Calculated properties

r2SCAN-L gives rutile-type RuO2 (ε_biax = +1% in the (110) plane) a DOS near E_F (about ±0.2 eV) of 0.559 states/eV per atom. DFT-r2SCAN predicts that SiO2 (C222_1) ([001] axis strained by +4.5%, remaining dimensions unchanged) (remark: doubtful: the cell's symmetry or starting geometry may have kept it from a lower structure) has a mean nearest-neighbour distance of 1.610 Å, a minimum first-shell distance around O of 1.608 Å and a maximum first-shell bond length around oxygen of 1.614 Å. rSCAN gives ordered Zn0.25Hg0.75Te (R3m) a calculated energy band gap of 0.00 eV. PET-MAD-S 1.6+D3(BJ) (machine-learned potential) predicts that VRhSn (F-43m) (with the lattice vectors of TaRhSn) has a lowest zone-center optical phonon frequency (negative if imaginary) of 171.0 cm⁻¹. DFT-HSE06 gives MgScIrRh (F-43m) a formation enthalpy of -0.93 eV atom⁻¹. DFT-r2SCAN predicts that WPt (Pmma) has a λ_e-ph of 0.346 and a 300 K electron mean free path of 7.330 nm. SevenNet-l3i5 (machine-learned potential) gives SrCu (R-3m) (-1% uniaxial strain along [0001]) a mean atomic volume of 31.2 A^3/atom. r2SCAN+D3(BJ)-ATM predicts that Cd5SSeTe3 (R3m) has a hole eff. mass (directional harmonic avg.) of 0.237 m_0. MACE-MPA-0 (machine-learned potential) predicts that ZrCoNiZn (F-43m) has a mean atomic volume of 14.1 A^3/atom. AM05 predicts that Nb2AlC MAX phase (P6_3/mmc) has a mean atomic volume of 14.3 A^3/atom. GFN1-xTB (tight binding) predicts that Pb6CdSTe6 (R3m) (ε_biax = +0.75% in the (0001) plane) has an energy difference ΔE with respect to the unstrained lattice of 0.708 meV per atom and a half-trace of the in-plane stress tensor (compression negative) of 0.513 GPa. DFT-PBEsol gives Rb2NiO2 (I4/mmm) a mean atomic volume of 22.1 A^3/atom. Measurements on Rb2NiO2 (I4/mmm) find a volume of 22.82 Å³/atom (diffraction).